Volume, by material and method

RbNbO(SO4)2 (Pnma). Calculations give 15.15 Å³/atom with r²SCAN. In the lab it is 14.74 Å³/atom (diffraction) and 14.99 Å³/atom (diffraction).

PtSn4 (Ccce). Calculations give 23.62 Å³/atom with HSE06, 23.44 Å³/atom with PBEsol and 22.93 Å³/atom with LDA. In the lab it is 23.39 Å³/atom (diffraction).

beta-CuBr (P63mc). Calculations give 21.74 Å³/atom with PBEsol, 20.8 Å³/atom with LDA and 23.47 Å³/atom with PBE. In the lab it is 23.77 Å³/atom (diffraction).

KPrO2 (R-3m). Calculations give 18.18 Å³/atom with HSE06, 17.05 Å³/atom with PBEsol and 18.11 Å³/atom with r²SCAN. Measurements give 17.83 Å³/atom (diffraction).

sinnerite (Cu6As4S9). Calculations give 18.7 Å³/atom with r²SCAN+rVV10 and 19 Å³/atom with r²SCAN. Experiment gives 19.20 Å³/atom (diffraction).

C10H10Cl4MnN2 (C2/c). Calculations give 11.13 Å³/atom with r²SCAN+rVV10. In the lab it is 11.41 Å³/atom (173 K, diffraction).

HfGeTe4 (Cmc21). Calculations give 31.04 Å³/atom with r²SCAN, 31.88 Å³/atom with PBE and 28.29 Å³/atom with PBEsol. Experiment gives 29.03 Å³/atom (290 K, diffraction).

Ba3Sn2As4 (P21/c). Calculations give 31.55 Å³/atom with LDA, 32.81 Å³/atom with r²SCAN+rVV10 and 32.73 Å³/atom with PET-MAD-S 1.6+D3(BJ) (machine-learned potential). Experiment gives 32.65 Å³/atom (diffraction).